DFT results

DFT (PBE) predicts that a (11-20)-oriented surface of chromium gallium carbide MAX phase (d<sub>slab</sub> = 7.1 Å) (remark: doubtful: it includes the strain energy of another functional's geometry) has a γ<sub>surf</sub> of 2.6 J/m2.
DFT (PBE) predicts that cubic TiZrSrBaO<sub>6</sub> (F-43m) has a D<sub>calc</sub> of 5.586 g/cm^3, a ⟨d<sub>NN</sub>⟩ of 2.179 Å, a lattice parameter a of 8.178 Å, an average distance from Ti to its 6 nearest neighbors of 1.987 Å and an average distance from Zr to its 6 nearest neighbors of 2.102 Å.
DFT (PBEsol) gives sylvite (potassium chloride) an average volume per atom of 30 Å3/atom. Experimentally, it has a volume of 30.94 Å³/atom (diffraction).
DFT (PBE) predicts that a neutral vacant aluminum site in tetragonal AlIn<sub>2</sub>Sb<sub>3</sub> (I-4m2) (periodic cell with 30 atoms) has a mean outward relaxation of the nearest neighbours around the defect of -0.235 Å and a largest displacement magnitude among host-lattice atoms of 0.249 Å.